First-principles data

half-Heusler GdPdBi by PBEsol (remark: in its own antiferromagnetic order) -> total magnetic moment per atom 0.00 μ_B/atom
Ca1 O4 W1 in I4_1/a by RPBE -> electronic contribution to the dielectric constant 3.56; vs experimental value: electronic permittivity 3.5 (single crystal, along c)
Cr1 O6 Sc3 in R-3 by r2SCAN (remark: without LO-TO splitting) -> ω_max(Γ) 697 1/cm
half-Heusler TiNiSn by r2SCAN -> cohesive energy 4.75 eV/atom
O3 Tl2 in Ia-3 by PBE0 -> atomic volume 14.6 Å³ per atom; vs experimental value: volume 14.65 Å³/atom (diffraction)
Te1 Yb1 in Fm-3m by MS2 -> ΔH_f -1.59 eV/atom
B5 Cd1 K3 O10 in P2_1/c by r²SCAN0 -> calculated energy gap 6.78 eV
spinel CdCr2Se4 by r²SCAN0 -> total magnetic moment per atom 0.86 μ_B/atom; vs experimental value: saturation moment per atom 0.86 μB (spinel, 4.2 K)
TlSe-type TlInSe2, on the r2SCAN+rVV10 structure by AFQMC, under hydrostatic pressure (remark: in a supercell of 8 atoms, carried to the infinite crystal by the RPA) -> compression modulus 34 GPa
BiVO2(SeO3)2 in P21/c by r²SCANh -> ΔH_f -1.41 eV/atom
In1 La4 S9 Sb1 in P4_12_12 by PBEsol -> ΔH_f -1.65 eV/atom
Bi2Ge3O9 in P63/m by vdW-DF-cx -> ΔH_f -1.58 eV/atom
TbIG (Tb3Fe5O12) by LDA (remark: 4f moments left out) -> spin magnetic moment μ_S on the iron atom 3.20 μ_B
Al1 Au2 Hf1 in Fm-3m by r²SCAN+rVV10, corrected for spin-orbit coupling -> ΔH_f -0.55 eV/atom
Ba4 O10 Ru3 in Cmce by optB86b-vdW (remark: in its own antiferromagnetic order) -> total magnetic moment per atom 0.00 μ_B/atom
C2 La1 Ni1 in Amm2 by HSEsol -> characteristic Debye temperature Θ 511 K; vs experimental value: Debye temperature 445 K (orthorhombic Amm2, calorimetric, low-temperature specific heat)